Compound; Symmetry; System; experiment; Theory; Result
niobium(IV) telluride; Cc, no. 9; -; NbTe2 (C2/m): volume = 26.20 Å³/atom (diffraction); r2SCAN+D4; cell volume per atom 27.6 Å3/atom
Lu3InN4; P2/c, no. 13; -; -; r2SCAN meta-GGA; heat of formation -1.50 eV atom⁻¹
SbB4Br4; P4/nnc, no. 126; -; -; r2SCAN+rVV10; heat of formation -0.19 eV atom⁻¹
NaAcMg4Zn12N12; P312; -; -; r2SCANh; heat of formation -0.31 eV atom⁻¹
CaBe2Al2N4; P4/m; -; -; r2SCAN meta-GGA; "G-modulus 118 GPa; Young's modulus (Y) 290 GPa"
(010)-oriented Sr2BiSbO6 surface; P2_1/c, no. 14; -; -; G0W0 from r2SCAN, with the vacuum from r2SCAN; "ionisation energy of the most stable surface (G₀W₀) 5.96 eV; EA (G0W0) 2.27 eV"
GdSb17As6S36; P1, no. 1; -; -; HSE06 hybrid DFT; calculated bandgap 2.10 eV
MoTe; P63/m; (13-40) surface; -; r2SCAN meta-GGA; valence band maximum below the vacuum level 5.17 eV
TeO2F2; P21/c; -; -; r2SCAN+D4; net spin moment 0.00 μB/atom
pyrochlore Hg2Ta2O7; -; -; -; r2SCAN+rVV10; bulk modulus B0 181 GPa
RhTaO4; I41md; (100) surface; -; r2SCAN+rVV10; surface energy per unit area 1.49 J m⁻²
(102)-oriented Ni2ZnSi surface; P4/mmm, no. 123; no spin; -; r2SCAN meta-GGA; workfunction 4.95 eV